Computed values

At the PBEsol on HSE06 bands + spin-orbit coupling level, wurtzite CdS (P63mc) shows a basal-plane μ_p at room temperature of 25.91 cm2/V·s, a μ_h,c (300 K) of 19.57 cm2/V·s, a μ_h along the stress axis at room temperature of 25.91 cm2/V·s and a mean hole mobility transverse to the applied stress at room temperature of 22.74 cm2/V·s. Measurements on it find a hole mobility of 15 cm²/(V s) (in the basal plane, 295 K, drift mobility, time of flight), a hole mobility of 50 cm²/(V s) (wurtzite, 300 K) and a hole mobility of 0.005 m²/(V s) (300 K, pure).

According to PBEsol, CsBaBr3 (I4/mcm) has an average electron effective mass of 0.38 m_e.

According to HSE06+D3, BiSeBr (P63mc) (+2.25% equibiaxial strain in (0001)) has a minimum optical phonon frequency ω_min at the Γ point (imaginary modes negative) of 16.19 cm⁻¹.

According to rMS-RPBEl, Ba3ZnO (Pm-3m) has a formation enthalpy of -0.95 eV atom⁻¹.

According to optB88-vdW, NaCl-type ScSe has a cell volume per atom of 20.5 Å^3/atom. As measured, ScSe (Fm-3m) has a volume of 20.09 Å³/atom (diffraction).

According to r2SCAN-L, Zn3CdSe3Te (Pmm2) has an average electron effective mass of 0.11 m_e.

According to PBEsol, ZnCuAuPd (Pmmm) has a ν_H of 0.340, an isotropic aggregate V_P of 4.426 km/s, a shear sound speed (polycrystalline) of 2.178 km/s and a θ_D^el of 302.2 K.

According to PBEsol, Hf2In2N (R-3m) has an incompressibility of 120 GPa.